Computed values

Within r²SCAN+rVV10, the (105) surface of scandium zirconium nitride (Sc₂ZrN) (Immm) is found to have a surface energy of 1.65 J m⁻².

lithium yttrium germanide (LiYGe) (P6̄2m) was studied in r²SCAN+rVV10, where its elongation of the equilibrium crystal habit equals 1, its equilibrium crystal shape (ECS) flatness equals 1.03, its fraction of the Wulff shape covered by the predominant {hkl} family equals 40 %, its Wulff-averaged surface energy equals 1.358 J m⁻², its nanoparticle formation energy (size 5 nm) equals -0.613 eV/atom and its ECS sphericity equals 0.97.

half-Heusler ZrRhSb was studied in r2SCAN meta-GGA, where its cell volume per atom equals 20.8 Å^3/atom.

Within r²SCAN+U, ZrW₇Si₁₆O₄₈ (C2) (remark: the magnetic order is undecided) is found to have a net magnetic moment μ of 0.19 μ_B/atom.

Within r²SCAN+rVV10, AgGa₂AsSe₂ (I4̄m2) is found to have a frequency of the softest optical mode at the Brillouin-zone center of 33 1/cm and a highest Γ-point phonon frequency including LO–TO splitting of 288 1/cm.

orthorhombic LiMnO₂ was studied in r²SCAN+U, where its bulk modulus equals 116 GPa.

Within G0W0@r²SCAN, Li₂HgSiO₄ (Pmn2₁) is found to have a calculated Eg^QP (G₀W₀) of 3.78 eV.

Within r2SCAN meta-GGA, AlSbO₄ (Pbcn) is found to have a ρ of 5.95 g/cm3, a decomposition energy (negative if stable) of 12 meV per atom and an E_coh of 5.22 eV/atom.

Within rev-vdW-DF2, titanium tin hydride (TiSn₁₅H₆₄) (P1) is found to have a heat of formation of 0.26 eV/atom.

Within r2SCAN meta-GGA, a Ho₂PSe(010) slab (Pmmn) (remark: on (010), N next to Ho, H to Ho and P) is found to have a ΔE‡_diss(NH₃*, r²SCAN) of 1.30 eV, a r²SCAN barrier height Eb for dissociative chemisorption of gaseous NH₃ of 0.31 eV and an ETS for NH₃ dissociation in r2SCAN of 0.306 eV.

nickel titanium tungsten oxide (NiTiWO₆) (P4₂nm) was studied in r²SCAN+U, where its largest site-resolved magnetic moment equals 1.69 μB, its magnetic polarization J equals 0.00 T and its E(lowest non-FM order) − E(FM) equals -4 meV per magnetic atom.

hafnium platinum germanide (HfPtGe) (Pnma) was studied in DFT (PBEsol), where its G equals 89 GPa and its Young's modulus equals 232 GPa.

Within r2SCAN meta-GGA, Sr3Nb2O7 (I4/mmm) is found to have a cell volume per atom of 14.0 Å^3/atom.

calcium nickel silicide (Ca₂Ni₃Si₂) (Pmma) was studied in r2SCAN meta-GGA, where its heat of formation equals -0.56 eV/atom.

half-Heusler LiMgP was studied in HSE06 hybrid DFT, where its calculated VBM–CBM gap equals 2.15 eV. Experimentally, it has an optical gap of 2.43 eV (taken as a direct gap, at an unstated temperature).

Within r²SCAN+rVV10, magnesium gallium chromium sulfide (Mg₂GaCr₃S₈) (R3̄m) is found to have a ρ of 3.34 g/cm3, a decomposition energy (negative if stable) of 25 meV per atom and an E_coh of 4.22 eV/atom.

barium copper zirconium fluoride (Ba₂CuZr₃F₂₀) (P1) was studied in r2SCAN meta-GGA, where its bulk modulus equals 41 GPa.

intermetallic SrPt₃Cu₂ (P6/mmm) (face: (1 0 2)) was studied in r2SCAN meta-GGA, where its contribution of {102} to the surface area of the equilibrium crystal shape (ECS) equals 9 %.

Within r²SCAN+U, VW12Mo11O48 (Cmmm) is found to have a net magnetic moment μ of 0.65 μ_B/atom.

sodium silver aluminum phosphide (Na₂AgAlP₂) (Cmce) was studied in r²SCAN+rVV10, where its net magnetic moment μ equals 0.00 μ_B/atom.

praseodymium nickel silicide (PrNiSi₂) (Cmcm) was studied in r2SCAN meta-GGA, where its bulk modulus equals 120 GPa.

TaRuPd2 (I4/mmm) was studied in r2SCAN meta-GGA, where its largest site-resolved magnetic moment equals 0.68 μB, its magnetic polarization J equals 0.16 T, its absolute DOS spin polarization at EF equals 20 % and its E(lowest non-FM order) − E(FM) equals 19 meV per magnetic atom.

Within r2SCAN meta-GGA, strontium yttrium tantalum oxide (Sr₂YTaO₆) (P2₁/c) is found to have a ρ of 6.38 g/cm3, a decomposition energy (negative if stable) of -45 meV per atom and an E_coh of 6.74 eV/atom.

manganese zirconium oxide (MnZrO₃) (R3c) was studied in r²SCAN+U, where its net magnetic moment μ equals 0.00 μ_B/atom.

Within r2SCAN meta-GGA, intermetallic ZrBi₂ (Pnnm) is found to have a bulk modulus of 74 GPa.

Within r2SCAN meta-GGA, intermetallic La₂Pd₃Ga₂ (Cmcm) is found to have a calculated VBM–CBM gap of 0.00 eV.

scandium hafnium carbide (Sc₅HfC₄) (C2/m) was studied in r²SCAN+rVV10, where its bulk modulus equals 122 GPa.

tin rhenium telluride (Sn₁₅ReTe₁₆) (R3m) was studied in r²SCAN+rVV10, where its heat of formation equals -0.17 eV/atom.

Within r²SCAN+rVV10, triclinic WO₃ (P1̄) is found to have a bulk modulus of 48 GPa. In the lab, WO3 (P21/c) shows a bulk modulus of 27 GPa.

Within r2SCAN meta-GGA, Sc6Co5 (I4/mmm) is found to have a surface energy for the energetically favored orientation and termination of 0.84 J m⁻² and a work function Φ for the most stable facet and termination of 3.36 eV.

calcium hafnium silicide (CaHf₁₅Si₁₆) (Cm) was studied in r2SCAN meta-GGA, where its ρ equals 9.57 g/cm3, its decomposition energy (negative if stable) equals 39 meV per atom, its E_coh equals 6.18 eV/atom and its DOS at EF equals 0.28 per eV per atom.

The (21-30) surface of Hf3Pd3Al2 (P63/mcm) was studied in r2SCAN meta-GGA, where its surface energy equals 1.93 J m⁻².